Q: What does DFT-r2SCAN give for monoclinic O$_{6}$Ti$_{3}$V (Pc) (remark: the magnetic order is undecided)?
A: The net magnetization is 0.10 μ_B/atom.

Q: What does r2SCAN+rVV10 give for Mg2Ga4O2S5Cl2 (P-3m1)?
A: The E$_{hull}$ (compound itself excluded from the hull) is 77 meV atom⁻¹.

Task: estimate the DFT-HSE06 result for monoclinic BaCs$_{2}$Ga$_{4}$O$_{32}$Sb$_{8}$Zn$_{4}$ (P2).
Answer: calculated minimum direct band gap 3.51 eV

Q: What does DFT-r2SCAN give for monoclinic Fe$_{3}$Mn$_{2}$ (C2/c)?
A: The net magnetization is 3.17 μ_B/atom.

Task: estimate the r2SCAN+rVV10 result for In8AlAs9 (Cmc21).
Answer: shear modulus 29 GPa and Young modulus 76 GPa

Task: estimate the r2SCAN+rVV10 result for orthorhombic SiC (silicon carbide) (Pbam).
Answer: volume 10.4 Å3/atom
Measurements on SiC (24-layer polytype, R3m) find a volume of 10.37 Å³/atom (diffraction).

Task: estimate the DFT-r2SCAN result for orthorhombic IrPd$_{2}$SbTe$_{2}$ (Pnma).
Answer: ρ 10.25 g/cc, E$_{hull}$ (compound itself excluded from the hull) 125 meV atom⁻¹, E$_{coh}$ 4.04 eV/atom and density of states at the Fermi energy 0.46 per eV per atom

Q: What does DFT-r2SCAN give for the (102) orthorhombic GeMoSi surface (Pnma)?
A: The electron work function is 4.49 eV.

Task: estimate the DFT-r2SCAN result for CsLa12Zn6Ge5AsO13 (P21/m).
Answer: net magnetization 0.00 μ_B/atom

Q: What does RPBE give for the (110) tetragonal BeNi$_{2}$Si$_{2}$ surface (P4/mmm)?
A: The RPBE adsorption energy of H is -0.47 eV, the E$_{ads}$ of CO (RPBE) is -1.04 eV and the H adsorption energy minus CO adsorption energy (RPBE) is 0.57 eV.

Task: estimate the DFT-r2SCAN result for orthorhombic O$_{5}$SbV (P2$_{1}$2$_{1}$2$_{1}$).
Answer: ρ 3.91 g/cc, E$_{hull}$ (compound itself excluded from the hull) -41 meV atom⁻¹ and E$_{coh}$ 5.05 eV/atom

Task: estimate the DFT-r2SCAN result for the (001) surface of KNaCu2TeS (Pmmn).
Answer: E$_{vac}$ − E$_{VBM}$ 3.84 eV

Task: estimate the DFT-r2SCAN result for the (021) monoclinic GaGe$_{5}$Ta$_{3}$ surface (C2).
Answer: surface energy 1.60 J m-2

Q: What does r2SCAN+rVV10 give for monoclinic B$_{7}$N$_{11}$O$_{2}$S$_{4}$Sr$_{8}$ (C2)?
A: The volume is 16.5 Å3/atom.

Task: estimate the DFT-r2SCAN result for cubic YbB$_{6}$ (ytterbium hexaboride) (Pm$\bar{3}$m).
Answer: volume 9.9 Å3/atom

Task: estimate the DFT-HSE06 result for rhombohedral SrMnO$_{3}$ (strontium manganite) (R$\bar{3}$m).
Answer: maximum local moment m$_{max}$ 2.52 Bohr magnetons, magnetization 0.00 T and energy change from FM to the most stable non-FM ordering -88 meV per magnetic atom
Measurements on SrMnO3 (cubic, Pm-3m) find an ordered moment of 2.6 μB (for Mn, 77 K).

Task: estimate the DFT-r2SCAN result for the (0001) rhombohedral B$_{5}$RhZr$_{2}$ surface (R$\bar{3}$m).
Answer: surface energy 1.79 J m-2

Q: What does DFT-r2SCAN give for the (010) orthorhombic MoNiPd surface (Pmmn) (no spin)?
A: The surface energy is 2.40 J m-2.

Task: estimate the r2SCAN+rVV10 result for tetragonal Cd$_{6}$Hg$_{3}$Li$_{2}$Se$_{8}$SnTe$_{4}$ (P$\bar{4}$).
Answer: volume 29.6 Å3/atom

Task: estimate the DFT-HSE06 result for orthorhombic BMg$_{2}$O$_{6}$Ta (Pnma).
Answer: calculated minimum direct band gap 6.09 eV and bandgap calculated with spin–orbit coupling (SOC) 5.91 eV

Q: What does r2SCANh give for monoclinic O$_{17}$V$_{2}$W$_{4}$ (C2/m)?
A: The volume is 13.8 Å3/atom.

Task: estimate the r2SCAN+rVV10 result for the (110) beta-selenium dioxide surface (Pmc2$_{1}$).
Answer: E$_{vac}$ − E$_{VBM}$ 7.78 eV

Task: estimate the DFT-r2SCAN result for ZrTaSi2PS (P4/nmm).
Answer: volume 16.1 Å3/atom

Task: estimate the DFT-r2SCAN result for orthorhombic Tl$_{2}$UO$_{4}$ (thallium uranate) (Cmce).
Answer: net magnetization 0.00 μ_B/atom